Formula  Space group  Case  Theory  Remark  Result  experiment
monoclinic CH3Cl  P2_1/c  -  rVV10  -  cell length b 8.565 angstrom; unit-cell edge length c 7.271 angstrom; calculated density 1.385 g/cm³; nearest-neighbor distance averaged over all atoms 1.236 angstrom; ∠(a, c) of the conventional cell 109.4 °; min. Cl–1NN distance 1.815 angstrom  -
HBr phase III  Cmc21  -  r2SCAN+D3(BJ)  -  cell length b 5.245 angstrom; calculated density 3.059 g/cm³; nearest-neighbor distance averaged over all atoms 1.450 angstrom; min. Br–1NN distance 1.450 angstrom; longest Br–X distance (X = first-shell neighbor) 1.450 angstrom  a = 6.12, b = 5.44, c = 5.614 Å (diffraction, on the paper's own axes); HBr (cubic, Fm-3m): density = 2.78 g/cm³ (100 K)
C26H16  P-1  -  r2SCAN+D3(BJ)  doubtful: two programs disagree under rVV10  cell length b 7.443 angstrom  a = 6.292, b = 7.673, c = 16.424 Å (single crystal, 123 K, single-crystal X-ray diffraction, on the paper's own axes)
orthorhombic Pu  Fddd  (010)-plane biaxial strain: +1.2%  r²SCAN  -  cell length b 5.513 angstrom; calculated density 23.15 g/cm³; nearest-neighbor distance averaged over all atoms 2.398 angstrom; min. Pu–1NN distance 2.398 angstrom; longest Pu–X distance (X = first-shell neighbor) 2.398 angstrom; strain component in the direction normal to (010) -1.120 %  unstrained Pu (γ, Fddd): density = 17.14 g/cm³ (high-temperature phase)
CO2  Pnma  at 1 GPa  HSE06+D3  -  cell length b 5.108 angstrom; unit-cell edge length c 3.657 angstrom; calculated density 1.762 g/cm³; nearest-neighbor distance averaged over all atoms 1.162 angstrom; min. O–1NN distance 1.162 angstrom; longest O–X distance (X = first-shell neighbor) 1.162 angstrom  CO2 (dry ice, Pa-3) at ambient pressure: density = 1560 kg/m³
C18H10Cl2N2O4  P21/c  -  rVV10  doubtful  cell length b 3.765 angstrom  -
SbNS2F6  C2/m  at 4 GPa  HSE06+D3  doubtful: two programs disagree under rev-vdW-DF2  cell length b 6.092 angstrom; min. N–1NN distance 1.469 angstrom; longest N–X distance (X = first-shell neighbor) 1.469 angstrom  SbNS2F6 (C2/m): a = 9.74, b = 6.644, c = 5.334 Å (single crystal, 183.2 K, single-crystal X-ray diffraction, on the paper's own axes)
triclinic C14H16Cl2N2O6  P-1  -  r2SCAN+D3(BJ)  doubtful  cell length b 7.180 angstrom  a = 4.966, b = 7.477, c = 11.845 Å (single crystal, 180 K, single-crystal X-ray diffraction, on the paper's own axes)
C6H14O5  C2  -  r2SCAN+D3(BJ)  -  cell length b 7.243 angstrom; calculated density 1.467 g/cm³; nearest-neighbor distance averaged over all atoms 1.047 angstrom; ∠(a, c) of the conventional cell 102.4 °; min. H–1NN distance 0.986 angstrom; longest H–X distance (X = first-shell neighbor) 1.100 angstrom  a = 10.675, b = 7.35, c = 5.197 Å (on the paper's own axes)
C28H20N2O4  C2/c  at 1.5 GPa  r2SCAN+D3(BJ)  doubtful: two programs disagree under rVV10  cell length b 5.180 angstrom; (V − V0)/V0 -7.252 %  C28H20N2O4 (C2/c): a = 23.385, b = 5.364, c = 17.487 Å (single crystal, 123 K, single-crystal X-ray diffraction, on the paper's own axes)
monoclinic C18H16S2  P2_1/c  at p = 3 GPa  r2SCAN+D3(BJ)  doubtful: two programs disagree under rVV10  cell length b 7.355 angstrom; unit-cell edge length c 7.408 angstrom  -
monoclinic C6H4ClNO  P2_1  -  r2SCAN+D3(BJ)  doubtful  cell length b 3.736 angstrom  -
C10H24Cu2N4O8  P-1  at 0.5 GPa  r2SCAN+D3(BJ)  not the ground state  cell length b 8.129 angstrom; calculated density 1.954 g/cm³; nearest-neighbor distance averaged over all atoms 1.181 angstrom; min. H–1NN distance 1.085 angstrom; longest H–X distance (X = first-shell neighbor) 1.098 angstrom; (V − V0)/V0 -2.830 %  -
C3H6N8  P-1  at 2 GPa  r2SCAN+D3(BJ)  doubtful: two programs disagree under rVV10  cell length b 6.835 angstrom; unit-cell edge length c 7.775 angstrom  -
monoclinic C6H9N3Se2  P2_1  -  rVV10  doubtful  cell length b 7.714 angstrom  -
triclinic C14H4F6N4  P-1  -  r2SCAN+D3(BJ)  -  cell length b 8.389 angstrom; unit-cell edge length c 8.516 angstrom; calculated density 1.886 g/cm³; nearest-neighbor distance averaged over all atoms 1.268 angstrom  a = 4.693, b = 8.435, c = 8.485 Å (single crystal, 100 K, single-crystal X-ray diffraction, on the paper's own axes)